According to DFT (LDA), VGeBi (I4mm) (remark: without LO-TO splitting) has a highest phonon wavenumber at q = 0 (without LO–TO splitting) of 250 cm^-1.
At the PET-OMat-S (machine-learned potential) level, Ga3SbTe2 (P-3m1) shows a formation energy of -0.1 eV atom⁻¹.
At the r²SCAN+SOC level, CuRh2Hf (P4/mmm) shows a near-Fermi-level density of states (DOS, window half-width ≈ 0.2 eV) of 0.838 states/eV per atom and an average v_F of 2.974 10⁵ m/s.
At the hybrid DFT (HSE06) level, Mg5PdIn (P4/mmm) shows a near-Fermi-level density of states (DOS, window half-width ≈ 0.2 eV) of 0.281 states/eV per atom.
At the DFT (LDA) level, wurtzite boron monophosphide (P63mc) (ε_[11-20] = -0.8%, uniaxial) shows a strain energy E_s of 1.023 meV atom⁻¹ and a uniaxial stress σ (positive in tension) of -3.400 GPa.
At the DFT (r2SCAN) level, Ba2Mg3Al (R-3m) shows a formation energy of -0.1 eV atom⁻¹.
At the DFT-PBEsol level, Li2PtGa (F-43m) shows an atomic volume of 13 Å3/atom. Experiment gives Li2PtGa (F-43m) a volume of 13.97 Å³/atom (diffraction).
According to DFT-PBEsol, Nb2HfCN2 (I4mm) has a min. optical phonon freq. at Γ (imag. as negative) of 127.5 cm^-1.
At the r²SCAN+rVV10 level, Nb5Mn2 (R-3m) shows a calculated energy band gap of 0.0 eV.
According to DFT (r2SCAN), HgCsBrCl2 (P21/m) (remark: doubtful) has a harmonic mean of the directional hole effective masses of 2.584 m₀.
According to DFT (r2SCAN), Al3GaAs4 (Amm2) (remark: without LO-TO splitting) has a highest phonon wavenumber at q = 0 (without LO–TO splitting) of 386 cm^-1.
At the DFT (r2SCAN) level, HgBeSi2P4 (I-4) shows a density of 4.295 g/cm³, an average nearest-neighbor distance of 2.265 Å, an a-axis length of 5.361 Å, a lattice parameter c of 10.48 Å and a mean distance between the mercury site and the 4 closest atoms of 2.495 Å.